Simulation summary

According to DFT (LDA), AlBAs2 (P-4m2) (+0.8% uniaxial strain along [001]) has a volume of 17.6 Å³ per atom.
According to PET-MAD-S 1.6 (machine-learned potential), Sn3SiGe4 (Amm2) has a volume of 27.1 Å³ per atom.
At the PBE0 level, InAl3Sb4 (P3m1) shows a volume of 30.6 Å³ per atom.
According to DFT (LDA), Pb2CdI6 (P-31m) has a volume of 37.8 Å³ per atom.
According to DFT-PBEsol, Ti2SnN (R-3m) has a volume of 14.3 Å³ per atom.
At the PET-OMAD-S (machine-learned potential) level, Sr2Li2HfSe5 (C2/m) (-0.5% biaxial strain in the (001) plane) shows a volume of 23.5 Å³ per atom.
According to DFT (LDA), Ca2SnS4 (Pbam) has a volume of 21.7 Å³ per atom.
According to r2SCAN-L, Sc2SbAsO6 (R3m) has a volume of 14.7 Å³ per atom.
According to DFT-HSE06, V2MoRe (F-43m) has a volume of 13.9 Å³ per atom.
At the DFT-HSE06 level, Ge3Si3C2 (R3m) shows a volume of 15.8 Å³ per atom.
At the DFT-PBEsol level, MgGa2SiN4 (I-42m) (+3% biaxial strain in the (001) plane) shows a volume of 11.2 Å³ per atom.
According to DFT-PBEsol, SrCaBi3 (C2/c) has a volume of 32.9 Å³ per atom.
According to DFT-HSE06, YTlTe2 (R-3m) has a volume of 34.9 Å³ per atom.
According to MACE-MPA-0 (machine-learned potential), Ge7Si (Cm) has a volume of 22.9 Å³ per atom.
According to r2SCANh, Nb2FePtSn2 (I-42d) (+1.5% biaxial strain in the (100) plane) has a volume of 19.0 Å³ per atom.
At the PET-MAD-S 1.6 (machine-learned potential) level, TlZnF3 (Pm-3m) shows a volume of 14.0 Å³ per atom.
According to DFT-PBEsol, AlBN2 (R3m) (+1.5% uniaxial strain along [0001]) has a volume of 8.3 Å³ per atom.
According to DFT-PBEsol, CsBi2F7 (Cmmm) (at 2.5 GPa) has a volume of 18.6 Å³ per atom.
At the MACE-MPA-0 (machine-learned potential) level, CaBi2ZrO6 (R-3) shows a volume of 15.9 Å³ per atom.
Experiment gives unstrained InSb (F-43m) a volume of 34.12 Å³/atom (diffraction). According to DFT-HSE06, indium monoantimonide (Cmcm) (+1.2% biaxial strain in the (010) plane) has a volume of 28.4 Å³ per atom.
At the PET-OMat-S (machine-learned potential) level, kesterite Cu2ZnGeS4 (I-4) shows a volume of 19.0 Å³ per atom.
According to DFT-PBEsol, Al3NAs2 (I-4m2) (at 16 GPa) has a volume of 15.4 Å³ per atom.
According to BLYP, Sr2PdAl2Ga (P-6m2) has a volume of 27.8 Å³ per atom.
According to DFT-r2SCAN, BeCd2Te3 (Cc) has a volume of 30.4 Å³ per atom.
According to r2SCAN+D3(BJ), TaNbS2Se2 (P3m1) has a volume of 20.9 Å³ per atom.
According to PET-OMat-S (machine-learned potential), ZrMoC (P31m) has a volume of 14.5 Å³ per atom.
According to PET-OMAD-S (machine-learned potential), In3P2As (Pmn21) has a volume of 26.3 Å³ per atom.
At the GAM level, MoIr5 (Cmmm) shows a volume of 14.5 Å³ per atom.
According to DFT-PBEsol, Na3TaSe3S (Cm) has a volume of 30.7 Å³ per atom.
According to SevenNet-0 (machine-learned potential), GaAl2N3 (P-3m1) (at 6 GPa) has a volume of 8.5 Å³ per atom.
According to DFT-PBEsol, Mg3ZnO4 (Pm-3m) (at 15 GPa) has a volume of 8.8 Å³ per atom.
According to DFT-PBEsol, Mo3Ru (P4/mmm) has a volume of 14.9 Å³ per atom.